Computed values

Calculations on hexagonal FeGe [No. 191] (-3.6% strain along [1-100], no Poisson relaxation) with GGA-PBEsol (remark: without LO-TO splitting) yield a highest zone-center phonon of 381 cm-1. As measured, unstrained FeGe (cubic B20, P213) has a highest zone-centre phonon of 290 cm⁻¹ (single crystal, far-infrared reflectivity).
With HSE, we obtain for HfSiO4 [No. 141] ((110) plane strained biaxially by -1%) (remark: without LO-TO splitting) a highest zone-center phonon of 1045 cm-1. Measurements on unstrained HfSiO4 (I41/amd) find a highest zone-centre phonon of 1022 cm⁻¹ (powder, Raman spectroscopy).
Calculations on BaAu2GeSe4 [No. 23] with r²SCAN (remark: without LO-TO splitting) yield a highest zone-center phonon of 269 cm-1.
With GGA-PBEsol, we obtain for Au2CuZn4 [R-3m] (remark: without LO-TO splitting) a highest zone-center phonon of 187 cm-1.
With GGA-PBEsol, we obtain for the scandium indium aluminum nitride Sc2InAl2N5 [No. 12] (remark: without LO-TO splitting) a highest zone-center phonon of 698 cm-1.
With r²SCAN, we obtain for La4P3Sb [No. 65] (remark: without LO-TO splitting) a highest zone-center phonon of 255 cm-1.
With GGA-PBEsol, we obtain for VAs2 [C2/m] (remark: without LO-TO splitting) a highest zone-center phonon of 351 cm-1.
Calculations on the titanium vanadium tungsten nitride TiVW2N2 [No. 44] with GGA-PBEsol (remark: without LO-TO splitting) yield a highest zone-center phonon of 688 cm-1.
With GGA-PBEsol, we obtain for CaAg2 intermetallic [No. 74] ((010)-plane biaxial strain: +3%, cell clamped out of plane) (remark: without LO-TO splitting) a highest zone-center phonon of 185 cm-1.
Calculations on NbTaSi2C4 [No. 156] ([11-20] axis strained uniaxially by -2.4%) with GGA-PBEsol (remark: without LO-TO splitting) yield a highest zone-center phonon of 738 cm-1.
Calculations on SrMg3SnN4 [Cm] (+2.25% biaxial strain in the (001) plane) with GGA-PBEsol (remark: without LO-TO splitting) yield a highest zone-center phonon of 697 cm-1.
With GGA-PBEsol, we obtain for Rb2CdF2Cl2 [No. 139] (3 GPa) (remark: without LO-TO splitting) a highest zone-center phonon of 375 cm-1.
With GGA-PBEsol, we obtain for Na2TiTeO6 [No. 148] (remark: without LO-TO splitting) a highest zone-center phonon of 831 cm-1.
Calculations on V6C3N2 [No. 12] with PET-OMAD-S (machine-learned potential) (remark: without LO-TO splitting) yield a highest zone-center phonon of 825 cm-1.
With GGA-PBEsol, we obtain for Ti2Ru3 intermetallic [No. 139] (remark: without LO-TO splitting) a highest zone-center phonon of 335 cm-1.
With EAM (force field), we obtain for TiAl2 [Cmmm] (-3% biaxial strain in the (100) plane, other dimensions held) (remark: without LO-TO splitting) a highest zone-center phonon of 453 cm-1.